Simulation summary

- NaMn3Ti4O12 in Im-3: r2SCAN mean atomic volume 10.3 Å³/atom
- orthorhombic KBa2Nb3O10 in Amm2, #38: r2SCAN mean atomic volume 14.6 Å³/atom
- KLaMn2Ge2 in P4/nmm: r2SCAN crystal density 4.91 g/cm^3, energy relative to the most stable decomposition products 100 meV per atom, atomization energy per atom 3.61 eV/atom, N(EF) 0.33 per eV per atom
- orthorhombic Tl2Cd2Te3 in Cmc21, #36: r²SCAN+rVV10 crystal density 7.05 g/cm^3, energy relative to the most stable decomposition products 9 meV per atom, atomization energy per atom 2.55 eV/atom
- Li2VO3 in Fddd: r²SCAN+U net magnetic moment μ 0.00 μ_B/atom
- orthorhombic ReP2 in Pnnm, #58: PBE formation energy per atom -0.32 eV/atom
- La4B7C9 in Imm2: PBE crystal density 5.33 g/cm^3, energy relative to the most stable decomposition products 39 meV per atom, atomization energy per atom 6.93 eV/atom, N(EF) 0.22 per eV per atom
- Sr2MnFeO4 in I-42m: r²SCAN+U+rVV10 crystal density 5.23 g/cm^3, energy relative to the most stable decomposition products 73 meV per atom
- cubic Cs2Co2O5 in I213, #199: r²SCAN+U mean atomic volume 20.1 Å³/atom
- rhombohedral NaVF6 in R-3, #148: r²SCAN+U F2 release energy 3.91 eV per molecule, mass loss as F2 in the first decomposition step 10.1 %
- cubic Ba2TiReO6 in Fm-3m, #225: r2SCAN saturation magnetization 0.00 T
- monoclinic KCuCr2Se4 in C2, #5: r2SCAN mean atomic volume 20.8 Å³/atom
- tetragonal RbCaIn2P3 in P42/mmc, #131: r2SCAN mean atomic volume 30.2 Å³/atom
- rhombohedral Hf12Ta2Sn in R-3, #148: r2SCAN net magnetic moment μ 0.00 μ_B/atom
- HoScO2Cl2 in Pmma: HSE06 (remark: 4f levels left out) theoretical smallest valence-to-conduction band separation at the same k-point 5.86 eV
- Sr3CoO5 in P-3: r²SCAN+U largest atom-resolved magnetic moment 2.96 μ_B, saturation magnetization 0.00 T, energy advantage of parallel spin alignment over the best alternative arrangement -7 meV per magnetic atom
- cubic NaBa4Sb3O12 in Im-3m, #229: HSE06 theoretical electronic band gap 3.70 eV
- trigonal HfTi2O6 in P-31m, #162: r²SCANh mean atomic volume 10.9 Å³/atom
- spinel CdAl2O4 in Fd-3m: r²SCAN+rVV10 formation energy per atom -2.75 eV/atom; vs experiment: formation enthalpy -2.838 eV/atom (298 K, Kubaschewski's thermochemical tables)
- BiScTe3 in R3m: HSE06 theoretical smallest valence-to-conduction band separation at the same k-point 1.32 eV
- tetragonal Ti3CuP2 in P-4m2, #115: r2SCAN mean atomic volume 14.1 Å³/atom
- hexagonal RbNb3O6 in P-62m, #189: PBE formation energy per atom -2.39 eV/atom
- rhombohedral CsLaS2 in R-3m, #166: G₀W₀@r²SCAN (with r²SCAN's spin-orbit coupling added) theoretical offset of the smallest direct gap above the band gap in G0W0 with SOC 0.27 eV
- monoclinic La2CoCrO6 in P21/c, #14: PBE crystal density 6.92 g/cm^3, energy relative to the most stable decomposition products 37 meV per atom, atomization energy per atom 6.13 eV/atom